Computed values

Crystal; Symmetry; Case; expt.; Method; Remark; Result
CsLiO2Cl; Cm, #8; -; -; HSE06; without LO-TO splitting; ω_max(Γ) 1288 cm-1
KLaSn2O6; Imm2, #44; fixed KLaTi2O6 cell; -; HSE06; -; calculated energy band gap 4.91 eV
AgCuInGaTe4; I-4, #82; -; -; HSE06; -; calculated smallest valence-to-conduction band gap at the same k-point 1.090 eV
hexagonal-diamond Ge; P63/mmc; started as lonsdaleite; "Ge (P63/mmc): a = 3.986, c = 6.577 Å (nanostructure, synchrotron X-ray diffraction); Ge (diamond cubic, Fd-3m): density 5.35 g/cm³ (given as specific gravity)"; r2SCAN; -; "theoretical density 5.286 g/cm3; mean NN distance 2.452 Å; lattice parameter along the a axis 3.996 Å; c-axis lattice parameter 6.599 Å; shortest distance between germanium and a neighbouring atom 2.452 Å"
W2B3; Imm2, #44; -; -; SevenNet-l3i5 (machine-learned potential); -; compression modulus 326 GPa
wurtzite BeO; P63mc; -1.5% uniaxial strain along [0001]; unstrained BeO (wurtzite, P63mc): band gap 10.6 eV; B3PW91; -; calculated energy band gap 9.89 eV
Zr2AgGa; Fm-3m, #225; -; -; PBEsol; -; ΔE_f -0.33 eV/atom
CaZr2TeO8; Cmmm, #65; -; -; HSE06+BSE; -; "binding energy of the lowest zero-momentum exciton 0.747 eV; index of refraction n at a wavelength of 589 nm accounting for electron-hole attraction 2.052"